First-principles data

r2SCAN predicts that CoNi2Cu2 in P4/nmm (remark: the magnetic order is undecided) has a net moment of 0.6 μB/atom.
HSE06 gives LiO2 in Pbca a calculated band gap of 2.1 eV.
the RPA on formation and cohesion (on r2SCAN's orbitals) gives monoclinic P$_{4}$ScY$_{3}$ in C2/m a formation energy by the RPA of -1.78 eV per atom and a cohesive energy by the RPA of 5.55 eV per atom.
r2SCAN+rVV10 predicts that Mg2HfAs in P4/nmm has a density of 6.00 g/cm³, an energy above competing phases of 199 meV/atom, a cohesive energy of 3.74 eV/atom and a states at Fermi level of 0.45 per eV per atom.
r2SCAN+U predicts that YNiCoO4 in P21/m has an energy of formation of -2.1 eV/atom.
HSEsol predicts that AgHg2InTe4 in P-42m has a calculated least direct gap of 0.34 eV, a density of 7.06 g/cm³ and an energy above competing phases of 5 meV/atom.
r2SCAN predicts that cubic Ba$_{2}$BiGaO$_{6}$ in Fm$\bar{3}$m has a density of 7.75 g/cm³, an energy above competing phases of 5 meV/atom and a cohesive energy of 4.79 eV/atom.
r2SCAN gives Li5SbSe in I41md a calculated least direct gap of 2.05 eV and a calculated band gap with spin-orbit coupling of 1.84 eV.
r2SCAN predicts that monoclinic GaNbO$_{6}$Ru in P2$_{1}$ has a density of 6.17 g/cm³, an energy above competing phases of 47 meV/atom, a cohesive energy of 5.68 eV/atom and a states at Fermi level of 0.18 per eV per atom.
r2SCAN+U gives monoclinic O$_{3}$Ti$_{2}$ in Cc a bulk modulus of 127 GPa. When O3Ti2 (R-3c) is measured, the bulk modulus is 207.6 GPa (adiabatic).
r2SCAN gives the (110) surface of tetragonal HgI$_{4}$Li$_{2}$Zn in I$\bar{4}$2m an ionization energy of 5.3 eV.
r2SCAN+rVV10 gives monoclinic Be$_{3}$HgO$_{4}$ in P2$_{1}$ a density of 6.51 g/cm³, an energy above competing phases of 87 meV/atom and a cohesive energy of 5.27 eV/atom.
r2SCAN+rVV10 gives the (301) surface of tetragonal HgSe in P4$_{2}$/mnm (remark: perhaps lowered by a distortion) a surface energy of 0.2 J/m2.
r2SCAN gives monoclinic Ba$_{2}$BeN$_{2}$ in C2/m a density of 5.23 g/cm³, an energy above competing phases of 51 meV/atom and a cohesive energy of 4.33 eV/atom.
r2SCAN gives the (201) surface of monoclinic Lu$_{3}$MgN$_{5}$Zr in Cm a surface energy of 1.6 J/m2.
r2SCAN gives monoclinic AgFe$_{2}$LiS$_{4}$ in Pc a bulk modulus of 52 GPa.
r2SCAN gives the (110) surface of Mn3CoPd2 in P4/mmm a work function of 4.3 eV.
r2SCAN+U predicts that monoclinic F$_{5}$IrTi in C2/m has a calculated band gap of 0.2 eV.
r2SCAN+rVV10 predicts that SrC2 in C2/m has a volume of 19 Å³/atom. Measurements on SrC2 (I4/mmm) find a volume of 19.09 Å³/atom (diffraction).
r2SCAN+DMFT at 600 K, paramagnetic gives V2B2O5 in P21/c a largest instantaneous local moment along one axis by DMFT of 3.01 μB, a paramagnet's largest lasting local moment along one axis by DMFT of 2.95 μB and a gap of the paramagnet by DMFT of 3.9 eV.
r2SCAN predicts that tetragonal Cr$_{2}$GeMn in P4/mmm has a density of 6.64 g/cm³, a cohesive energy of 3.55 eV/atom and a states at Fermi level of 0.358 per eV per atom.
r2SCAN gives tetragonal BaO$_{6}$STe in P$\bar{4}$2$_{1}$m an energy of formation of -1.9 eV/atom.
r2SCAN predicts that WFe7C in I-4m2 has a bulk modulus of 201 GPa.
HSE06 predicts that LiInGe2P4 in I-4 has a calculated least direct gap of 2.00 eV, a density of 3.79 g/cm³ and an energy above competing phases of 8 meV/atom.